With GGA-PBEsol, we obtain for a (100) slab of iron(III) niobate (space group Cmmm) (9.8 Å film) (remark: not the ground state) a N(E) within ~0.2 eV of EF of 0.479 states/eV per atom, a spin polarization around the Fermi energy of -74.75 % and a highest spin moment of any atom of 3.582 μ_B.

With MACE-MPA-0 (machine-learned potential), we obtain for the neutral silicon vacancy (site 1 of 3) in ordered Ge0.625Si0.375 (space group P3m1) (32-atom cell, Ge-rich) a ΔEf of 1.88 eV.

Calculations on a 2D sheet of In3SSe2 (space group Cm) (2 layers) with PBE+D3(BJ) yield a mean distance to the closest neighbouring atom of 2.599 Å, a distance between the outermost atomic planes of 13.73 Å and a mean layer spacing of 8.259 Å.

Calculations on a (11-20) slab of 3R-copper indium oxide (5.0 Å film) with GGA-PBE yield a mean distance to the closest neighbouring atom of 1.907 Å, a geometric slab thickness excluding atomic radii of 3.315 Å and a minimum atomic pair distance r_min of 1.815 Å.

With GGA-PBE, we obtain for a (111) slab of body-centered cubic gold (17.8 Å film) a N(E) within ~0.2 eV of EF of 0.256 states/eV per atom.

With WC, we obtain for a neutral Ba vacancy (4-fold site) in Ba2Ta2O7 (space group Imma) (44-atom cell, from the pure elements) (remark: doubtful: it includes the strain energy of another functional's geometry) a ΔEf of 8.72 eV.

With GGA-PBE, we obtain for the neutral titanium vacancy in NbSi4Ti (space group Amm2) (30-atom cell) a N(E) within ~0.4 eV of EF of 0.333 states/eV per atom.

Calculations on Hg substituting for Cu in chalcopyrite CuGaS2 (space group I-42d) (1 in 8) with GGA-PBEsol yield a calculated maximum bandgap in the neighbourhood of the Fermi energy of 0.529 eV and a calculated highest occupied to lowest unoccupied eigenvalue gap of 0.000 eV. In the lab, undoped CuGaS2 (chalcopyrite, I-42d) shows a band gap of 2.49 eV (direct).

With revPBE, we obtain for In substituting for Sn (site 1 of 4) in Sn4GeSi3 (space group R3m) (under +1% of biaxial strain in the (0001) plane, 6.25% In) a N(E) within ~0.4 eV of EF of 0.200 states/eV per atom.

With SevenNet-0+D3(BJ) (machine-learned potential), we obtain for Mg2ClBr3 (space group P2/m) a B0 of 17 GPa.

Calculations on AgAuK2O4 (space group P-1) with GGA-PBE yield a B0 of 60 GPa.

With PBE+D3, we obtain for a 2D sheet of BiSb3Te6 (space group Cm) (1 layer) a calculated band-gap energy of 0.88 eV. When bulk BiSb3Te6 (alloy, R-3m) is measured, the band gap is 0.17 eV (FTIR absorption edge).

With GGA-PBE, we obtain for a slab model of the (101) surface of titanium hydride (about 8 Å thick, with Cl for the outermost H) a N(E) within ~0.2 eV of EF of 0.424 states/eV per atom.

Calculations on a (11-20) slab of sodium yttrium fluoride (space group R-3m) (3.8 Å film) with HSEsol yield a calculated band-gap energy of 8.45 eV.

With revPBE, we obtain for a slab model of the (110) surface of hafnium carbide (about 14 Å thick, with Ta for the outermost Hf) a N(E) within ~0.2 eV of EF of 0.316 states/eV per atom.

Calculations on a (110) slab of chalcopyrite lithium gallium selenide (4.2 Å film) with vdW-DF2 yield an electron affinity (EA) of 3.48 eV.